Computed values

* Ni$_8$Ga$_2$Sb in C2/m, (001) facet, 10.9 Å thick film: HSEsol calculated energy gap 0.00 eV
* Mg2AgAlSe4 in I-42m, (100) surface, 5.9 Å film: DFT (PBEsol) calculated energy gap 1.36 eV
* MnAu$_2$Ag$_6$ in C2/m: r2SCAN meta-GGA calculated energy gap 0.00 eV
* LiAgPb$_2$Te$_2$F$_2$ in P$\bar{4}$m2: HSE06 hybrid DFT calculated energy gap 1.55 eV
* MgSc$_3$In$_2$, (110)-oriented film, around 8 Å in thickness: vdW-DF3-opt2 calculated energy gap 0.00 eV
* Sr4RhAg2 in C2/m, (110) surface, 4.4 Å film: HSE12 calculated energy gap 0.00 eV
* Sr2Pb4TeSe5 in C2: mBEEF calculated energy gap 1.56 eV
* Zr$_2$VN$_2$ in C2/m, (110) facet, 4.1 Å thick film: DFT (PBEsol) calculated energy gap 0.00 eV
* InGa$_4$Bi, (11$\bar{2}$0)-oriented film, around 7 Å in thickness: HSE06 hybrid DFT calculated energy gap 0.00 eV
* rock-salt AgBr in Fm$\bar{3}$m, (001) facet, 14.2 Å thick film: DFT (PBEsol) calculated energy gap 0.63 eV; vs experiment: bulk AgBr (Fm-3m): band gap 2.69 eV
* Fr2ScAgCl6 in Fm-3m: r2SCAN meta-GGA calculated energy gap 3.67 eV
* Nb$_3$N$_2$ in R$\bar{3}$c, (10$\bar{1}$1) facet, 6.5 Å thick film: HSE06 hybrid DFT calculated energy gap 0.00 eV
* inverse Heusler Mn$_2$CoGa, (110) facet, 8.0 Å thick film: HISS calculated energy gap 0.00 eV; vs experiment: bulk Mn2CoGa (F-43m): band gap 0 eV (metallic, no gap)
* Rb$_4$ThSe$_4$ in P$\bar{1}$: HSE06 hybrid DFT calculated energy gap 2.36 eV
* Ru4NiGe5 in C2/m: HSE12 calculated energy gap 0.00 eV
* Ti$_2$TaNb$_8$ in C2/m, (110) facet, 8.6 Å thick film: DFT (PBEsol) calculated energy gap 0.00 eV